NaCl (Fm-3m), on the lattice of NaBr by PBEsol (remark: without LO-TO splitting) → highest zone-center phonon 97 cm⁻¹; vs experimental value: NaCl (Fm-3m): highest zone-centre phonon = 164 cm⁻¹ (film, far-infrared transmission)
B2 TiOs (Pm3̄m) by PBEsol (remark: without LO-TO splitting) → highest zone-center phonon 234 cm⁻¹
wurtzite zinc(II) sulfide, +2% (0001) biaxial strain, out-of-plane dimension fixed by PBE (remark: without LO-TO splitting) → highest zone-center phonon 309 cm⁻¹; vs experimental value: unstrained ZnS (F-43m): highest zone-centre phonon = 276.9 cm⁻¹ (inelastic neutron scattering at room temperature)
cubic Ca-Tl-Bi compound CaTlBi (F4̄3m) by PET-MAD-S 1.6 (machine-learned potential) (remark: without LO-TO splitting) → highest zone-center phonon 104 cm⁻¹
Ag3CuIn8 (C222) by PET-MAD-S 1.6 (machine-learned potential) (remark: without LO-TO splitting) → highest zone-center phonon 182 cm⁻¹
orthorhombic InAlSb₂ (indium aluminum antimonide) (Pmn2₁), -1.5% isotropic strain within the (100) plane by PBEsol (remark: without LO-TO splitting) → highest zone-center phonon 316 cm⁻¹
Zn2STe (P3m1) by PBEsol (remark: without LO-TO splitting) → highest zone-center phonon 298 cm⁻¹
CsCl-type CsBr (Pm-3m) by PBE (remark: without LO-TO splitting) → highest zone-center phonon 55 cm⁻¹; vs experimental value: highest zone-centre phonon = 76.39 cm⁻¹ (measured phonon dispersion)
orthorhombic lanthanum aluminum oxide (Imma) by PBEsol (remark: without LO-TO splitting) → highest zone-center phonon 755 cm⁻¹
monoclinic AsSbSe₂Te (P2/m) by PET-MAD-S 1.6+D3(BJ) (machine-learned potential) (remark: without LO-TO splitting) → highest zone-center phonon 217 cm⁻¹
trigonal CSi₃ (P3m1), uniaxially strained by +1% along [0001] by GFN1-xTB (tight binding) (remark: without LO-TO splitting) → highest zone-center phonon 614 cm⁻¹
WSeTe, 2D slab by PET-OMAD-S (machine-learned potential) (remark: without LO-TO splitting) → highest zone-center phonon 282 cm⁻¹
SnSe2, sheet, +6% biaxial strain in its plane by PBEsol (remark: without LO-TO splitting) → highest zone-center phonon 231 cm⁻¹
rhombohedral MgCdSe₂ (magnesium cadmium selenide) (R3m), -1% isotropic strain within the (101̄0) plane by r²SCAN (remark: without LO-TO splitting) → highest zone-center phonon 285 cm⁻¹
CdZnSn2O6 (R3) by SevenNet-0 (machine-learned potential) (remark: without LO-TO splitting) → highest zone-center phonon 572 cm⁻¹
Cd₂ZnCl₆ (cadmium zinc chloride), 2D slab, isotropic in-plane strain of +3.6% by SevenNet-0 (machine-learned potential) (remark: without LO-TO splitting) → highest zone-center phonon 201 cm⁻¹